Computed values

HSE06 predicts that F<sub>2</sub>K<sub>3</sub>N<sub>4</sub>Rb in Cm (at 10 GPa) has a volume of 15.4 Å³ per atom.

PBEsol gives AlAs<sub>3</sub>Ga<sub>3</sub>P in R3m (+2.4% biaxial strain in the (11-20) plane, other dimensions held) a calculated band gap of 0.48 eV.

EV93 predicts that AgIO<sub>2</sub>Sr<sub>2</sub> in R-3m has a calculated smallest direct gap of 3.338 eV.

PBEsol predicts that Ge<sub>2</sub>Si<sub>4</sub>Ta<sub>3</sub> in C222 has an elastic Debye temperature of 501.6 K.

r²SCAN+D3(BJ)-ATM predicts that Fr5CuO2Se in P4/mmm has a volume of 38.1 Å³ per atom.

PBEsol gives Pb<sub>6</sub>STe<sub>6</sub>Zn in R3m a volume of 30.6 Å³ per atom.

When LaNbO4 (monoclinic fergusonite, C2/c) is measured, the band gap is 4.35 eV (powder, UV-vis diffuse reflectance). HSE06 gives tetragonal lanthanum niobate a calculated smallest direct gap of 5.940 eV.

vdW-DF2 predicts that CoMgNi<sub>3</sub>Sc in R3m has a magnetic moment of 0.25 μB per atom.